Computed values

Q: What does PET-MAD-S 1.6 (machine-learned potential) give for In₂Al₂PBi₃ (Pmm2, No. 25)?
A: The E_f is -0.1 eV per atom.

Task: estimate the SevenNet-l3i5 (machine-learned potential) result for a sheet of VSnSe4 (+1% uniaxial strain in its plane, at right angles to a shortest lattice vector).
Answer: total energy per atom referenced to zero strain 0.508 meV atom⁻¹ and 2D uniaxial stress σ (positive in tension) 0.406 N/m

Q: What does LDA give for Ga4Te2SeS (Pm)?
A: The conduction-band effective mass is 0.30 m_0.

Q: What does PBEsol give for PbZnSSe (P3m1, No. 156)?
A: The theoretical lowest direct band-gap energy E_dir is 1.452 eV.

Q: What does r2SCAN+D3(BJ) give for ordered MoSe₀.₅Te₁.₅ (P2₁/m, No. 11)?
A: The volume per atom is 25 Å^3/atom.

Q: What does optB88-vdW give for corundum-type Ga₂O₃ (+3% biaxial strain in the (0001) plane)?
A: The conduction-band effective mass is 0.20 m_0.
Experiment gives Ga2O3 (alpha (corundum, rhombohedral), R-3c) an electron mass of 0.297 m_e (film, in the basal plane, infrared ellipsometry).

Q: What does GFN1-xTB (tight binding) give for AlB₃N₃P (Imm2, No. 44) (at 3 GPa)?
A: The harmonic average of the effective mass of holes over crystal directions is 1.019 m_0.

Q: What does HSE06@PBE give for α-quartz SiO₂?
A: The theoretical lowest direct band-gap energy E_dir is 7.835 eV.
In experiments on SiO2 (P42/mnm), the optical gap is 8.75 eV (single crystal, 290 K, optical absorption threshold).

Q: What does WC give for HfRuSi (F4̄3m, No. 216)?
A: The N(E) within ~0.2 eV of E_F is 1.273 states/eV per atom and the average v_F is 3.046 10⁵ m/s.

Q: What does rSCAN give for TiMoGe₂ (P6̄m2, No. 187)?
A: The N(E) within ~0.2 eV of E_F is 0.571 states/eV per atom and the average v_F is 3.776 10⁵ m/s.

Q: What does rev-vdW-DF2 give for PbSnO₂ (P4mm, No. 99)?
A: The E_f is -1.4 eV per atom.

Q: What does AM05 give for PdAu (Pm3̄m, No. 221)?
A: The N(E) within ~0.2 eV of E_F is 0.645 states/eV per atom, the average v_F is 4.704 10⁵ m/s, the modulus of rigidity (Hill average) is 39.29 GPa, the E_Hill is 110.0 GPa, the elastic modulus C11 is 191.4 GPa and the elastic modulus C12 is 178.9 GPa.

Task: estimate the vdW-DF-cx result for RuPtPdNi (Pmmm) (on the lattice of FePtPdNi).
Answer: N(E) within ~0.2 eV of E_F 1.534 states/eV per atom, average v_F 2.966 10⁵ m/s and largest local spin magnetic moment μ_spin 0.000 μ_B

Task: estimate the PET-OMat-S (machine-learned potential) result for NbSi₅C₃Ge₃ (P3m1, No. 156).
Answer: E_f 0.2 eV per atom

Q: What does PBEsol give for GaAl₂N₃ (Immm, No. 71) (+0.8% uniaxial strain along [100])?
A: The static dielectric constant ε_0 is 26.

Task: estimate the r2SCAN+rVV10 result for NbPbS₂ (P6₃/mmc, No. 194).
Answer: N(E) within ~0.2 eV of E_F 0.320 states/eV per atom

Q: What does PBEsol give for CsCdI₂Br (Fmmm, No. 69)?
A: The density is 5.093 g/cm3, the nearest-neighbor distance averaged over all atoms is 3.089 angstrom, the lattice parameter a is 8.393 angstrom, the lattice parameter b is 11.60 angstrom and the cell length c is 15.52 angstrom.

Task: estimate the LDA result for WSiC₂ (P3m1, No. 156).
Answer: volume per atom 11 Å^3/atom

Task: estimate the PET-OMAD-S (machine-learned potential) result for SnPt₃S₄ (Pmmm, No. 47).
Answer: volume per atom 20 Å^3/atom

Task: estimate the LDA result for a two-dimensional crystal of GeCrTe₃ (+1.2% biaxial strain in its plane).
Answer: valence band maximum below the vacuum level 5.3 eV

Task: estimate the PBEsol result for face-centered cubic Nb (remark: doubtful: the cell is unstable against strain in DFT).
Answer: elastic modulus C11 -28.22 GPa, elastic modulus C12 277.4 GPa and elastic modulus C44 -65.04 GPa

Q: What does PET-OMat-S (machine-learned potential) give for AsAl₂BN₄ (Pm, No. 6) (+1.5% biaxial strain in the (001) plane)?
A: The volume per atom is 10 Å^3/atom.

Task: estimate the PBE result for MnFe₂CoPt₂ (P2/m, No. 10).
Answer: density 12.57 g/cm3, nearest-neighbor distance averaged over all atoms 2.549 angstrom, lattice parameter a 4.497 angstrom, lattice parameter b 2.791 angstrom, cell length c 6.544 angstrom and ∠(a, c) of the conventional cell 97.94 degrees

Task: estimate the mBJ result for normal spinel MgGa₂O₄ (-1% biaxial strain in the (001) plane) (remark: doubtful).
Answer: harmonic average of the effective mass of holes over crystal directions 1.701 m_0